compound  space group  case  method  atomic volume [Å3/atom]  experimental value
hexagonal BaRh<sub>3</sub>Ga<sub>2</sub>  P6/mmm  -  DFT (r2SCAN)  18  -
ZrSbSe  C2/m  -  r2SCAN+rVV10  23  -
K2SnO3  Pnma  -  DFT (r2SCAN)  17  volume 17.66 Å³/atom (diffraction)
orthorhombic InSbSe  Pnma  -  rev-vdW-DF2  30  -
hexagonal NaHg<sub>3</sub>  P6<sub>3</sub>/mmc  -  DFT (r2SCAN)  24  -
trigonal Sr<sub>7</sub>GeTa<sub>32</sub>O<sub>88</sub>  P312  -  DFT (r2SCAN)  13  -
Cu3Ga3Te4Se2  C2  -  r2SCAN+rVV10  25  -
orthorhombic NaScHfO<sub>4</sub>  Pmc2<sub>1</sub>  -  r2SCAN+rVV10  12  -
monoclinic Ag<sub>2</sub>PbHgSeS<sub>3</sub>  Cm  -  r2SCAN+rVV10  26  -
MoO3  Ama2  -  r2SCAN+U  16  MoO3 (Pnma): volume 12.69 Å³/atom (diffraction)
triclinic Ni<sub>8</sub>MnRh<sub>15</sub>O<sub>32</sub>  P1  -  r2SCAN+U  11  -
AuCu3-type UGe<sub>3</sub>  Pm-3m  -  r2SCAN+rVV10  19  volume 18.60 Å³/atom (diffraction)
rhombohedral Mn<sub>2</sub>AlCr<sub>3</sub>Se<sub>8</sub>  R-3m  -  r2SCAN+rVV10  21  -
tetragonal HfGeO<sub>4</sub>  I4<sub>1</sub>/amd  spin-unpolarized  DFT (r2SCAN)  12  HfGeO4 (I41/a): volume 10.34 Å³/atom (diffraction)
monoclinic NaCaFeReO<sub>6</sub>  P2<sub>1</sub>  -  DFT (r2SCAN)  11  -
orthorhombic La<sub>2</sub>GaSe  Cmcm  -  DFT (r2SCAN)  29  -